Calculated properties

We ran DFT-LDA on SnHfGe2 (tin hafnium germanide) (#115) and found that its Fermi velocity averaged over the Fermi surface is 3.416 10⁵ m/s.
When clausthalite (PbSe) is calculated with GW (G0W0@PBE), the calculated lowest direct bandgap is 0.596 eV. In the lab, it shows a smallest direct gap of 0.29 eV (rocksalt, 300 K).
When Sc2InGaO6 (scandium indium gallium oxide) (#8) is calculated with GGA-PBEsol, the V/N is 11.8 Å³ per atom.
When CaCl2 (calcium chloride) (#225) (+2.25% shear, axes [110] and [001]) is calculated with GW (G0W0@PBE), the calculated lowest direct bandgap is 7.744 eV. Experimentally, unstrained CaCl2 (Pnnm) has a band gap of 10.5 eV (single crystal, XPS and quantum yield).
We ran r2SCAN meta-GGA on AlN (aluminum nitride) (#216) and found that its V/N is 10.5 Å³ per atom. Experiment gives AlN (P63mc) a volume of 10.43 Å³/atom (diffraction).
When Hg2SeTe (#123) is calculated with GGA-PBEsol, the V/N is 25.1 Å³ per atom.
When β-GaLiO2 ([010] axis strained by -1.5%, remaining dimensions unchanged) is calculated with HSE06@PBE, the calculated lowest direct bandgap is 5.083 eV. Experiment gives unstrained GaLiO2 (Pna21) a band gap of 5.6 eV (powder, optical band gap).
When rock-salt BrNa (#225) (ε_biax = +4.5% in the (001) plane) is calculated with GW (G0W0@PBE), the calculated band-gap energy is 6.34 eV. Experiment gives unstrained BrNa (Fm-3m) a band gap of 7.1 eV.